Computed values

Within r²SCAN+D3, orthorhombic calcium silicon nitride is found to have a volume of 11.9 Å^3/atom. In experiments on CaSiN2 (Pbca), the volume is 12.11 Å³/atom (150 K, diffraction).
Within vdW-DF2, cubic caesium silver bismuth bromide is found to have a volume of 39.9 Å^3/atom.
wurtzite cadmium monosulfide was studied in r²SCAN+D3, where its volume equals 25.0 Å^3/atom. As measured, it has a volume of 25.12 Å³/atom (diffraction).
dimercury sulfate (P2/c) was studied in r²SCAN+D4, where its volume equals 16.6 Å^3/atom. Experiment gives it a volume of 16.59 Å³/atom (295 K, diffraction).
Within r²SCANh, BaY2ZnO5 (Pnma) is found to have a volume of 13.8 Å^3/atom. In experiments on BaY2ZnO5 (Pnma), the volume is 13.81 Å³/atom (diffraction).
calcium tantalum oxynitride (Pmc2_1) was studied in AM05, where its volume equals 12.2 Å^3/atom.
alpha-sodium aluminum hexafluoride was studied in OFR2, where its volume equals 11.5 Å^3/atom. In experiments on Na3AlF6 (P21/c), the volume is 11.72 Å³/atom (diffraction).
Cs2In2(Te4O10)(TeO3)2 (P-1) was studied in revTPSS, where its volume equals 18.7 Å^3/atom. Experimentally, it has a volume of 17.95 Å³/atom (298 K, diffraction).
Within optB86b-vdW, FeB-type PtY is found to have a volume of 21.8 Å^3/atom.
Within r²SCAN+D3, MoSi2-type Hf2Cu (I4/mmm) is found to have a volume of 18.2 Å^3/atom. When it is measured, the volume is 18.64 Å³/atom (diffraction).
Within revPBE, strontium dinitrate (Pa-3) is found to have a volume of 14.9 Å^3/atom. Experimentally, Sr(NO3)2 (Pa-3) has a volume of 13.09 Å³/atom (diffraction).
α-vanadium hemicarbide was studied in HSE06+D3, where its volume equals 10.2 Å^3/atom. As measured, V2C (Pbcn) has a volume of 10.99 Å³/atom (diffraction).